{"formula": "VNi6Bi", "sg": "P4/mmm", "case": "-1% isotropic strain within the (001) plane", "xc": "hybrid DFT (HSE06)", "volume [Å^3/atom]": 12.1}
{"formula": "ScIn2AlN4", "sg": "R-3m", "case": "+3.6% isotropic strain within the (0001) plane", "xc": "OFR2", "volume [Å^3/atom]": 11.9}
{"formula": "OsO4 (osmium(VIII) oxide)", "sg": "I-42m", "case": "external pressure of 4 GPa", "xc": "SCAN+rVV10", "volume [Å^3/atom]": 13.0, "observed": "OsO4 (C2) at ambient pressure: volume = 16.43 Å³/atom (diffraction)"}
{"formula": "Cd3HgSTe3", "sg": "R3m", "xc": "DFT (r2SCAN)", "volume [Å^3/atom]": 32.7}
{"formula": "LaNiGe", "sg": "I41md", "xc": "hybrid DFT (HSE06)", "volume [Å^3/atom]": 21.1}
{"formula": "AlPO4 (aluminium phosphate)", "sg": "P21", "case": "-2.4% isotropic strain within the (001) plane", "xc": "HISS", "volume [Å^3/atom]": 15.4, "observed": "unstrained AlPO4 (P3121): volume = 12.89 Å³/atom (diffraction)"}
{"formula": "CrNiO3", "sg": "R-3", "xc": "CHGNet 0.3.0 (machine-learned potential)", "volume [Å^3/atom]": 10.0}
{"formula": "SrMgAl4", "sg": "P6/mmm", "xc": "SCAN", "volume [Å^3/atom]": 22.2}
{"formula": "Cs3AuBr2", "sg": "Immm", "xc": "DFT-PBEsol", "volume [Å^3/atom]": 46.1}
{"formula": "HfSnTe4", "sg": "C2/m", "xc": "HSE06+D3(BJ)", "volume [Å^3/atom]": 29.3}
{"formula": "BaMgCu2", "sg": "R-3m", "xc": "DFT-PBEsol", "volume [Å^3/atom]": 23.8}
{"formula": "Al4TeSeS2", "sg": "R3m", "case": "at 2 GPa", "xc": "HSE06+D3(BJ)", "volume [Å^3/atom]": 22.5}
{"formula": "InAl2PAs2", "sg": "P3m1", "case": "+2% [0001] uniaxial strain", "xc": "PET-MAD-S 1.6 (machine-learned potential)", "volume [Å^3/atom]": 24.1}
{"formula": "CsAlF4 (cesium tetrafluoroaluminate)", "sg": "P4/mmm", "xc": "DFT (r2SCAN)", "volume [Å^3/atom]": 15.0, "observed": "CsAlF4 (P-62m): volume = 16.12 Å³/atom (diffraction)"}
{"formula": "ordered TiS1.5Se0.5", "sg": "P-3m1", "xc": "HSE06+D3(BJ)", "volume [Å^3/atom]": 18.5}
{"formula": "TiMoReS6", "sg": "Cm", "xc": "rVV10", "volume [Å^3/atom]": 18.5}
{"formula": "PbTe (lead(II) telluride)", "sg": "P63/mmc", "case": "+1.2% isotropic strain within the (11-20) plane", "xc": "DFT-PBEsol", "volume [Å^3/atom]": 34.3, "observed": "unstrained PbTe (Fm-3m): volume = 33.61 Å³/atom (298 K, diffraction)"}
{"formula": "ordered SnS0.5Se0.5", "sg": "Cm", "xc": "hybrid DFT (HSE06)", "remark": "doubtful: the cell's symmetry or starting geometry may have kept it from a lower structure", "volume [Å^3/atom]": 26.1}
{"formula": "NiCuSb2", "sg": "P-3m1", "case": "+2% isotropic strain within the (11-20) plane", "xc": "rev-vdW-DF2", "volume [Å^3/atom]": 19.6, "observed": "unstrained NiCuSb2 (P-3m1): volume = 18.26 Å³/atom (diffraction)"}
{"formula": "LaGaSeS", "sg": "Pm", "xc": "MACE-MPA-0 (machine-learned potential)", "volume [Å^3/atom]": 24.2}
{"formula": "RbNaZnO2", "sg": "C2/c", "xc": "PBEsol+D3(BJ)", "volume [Å^3/atom]": 15.2}
{"formula": "ordered GaP0.4As0.6", "sg": "I-4m2", "xc": "PET-OMAD-S (machine-learned potential)", "volume [Å^3/atom]": 21.6}
{"formula": "K2Cu2SSe", "sg": "Amm2", "xc": "MACE-MPA-0+D3(BJ) (machine-learned potential)", "volume [Å^3/atom]": 27.3}
{"formula": "MoO2 (molybdenum dioxide)", "sg": "R3m", "xc": "rVV10", "volume [Å^3/atom]": 11.5, "observed": "MoO2 (P21/c): volume = 10.96 Å³/atom (diffraction)"}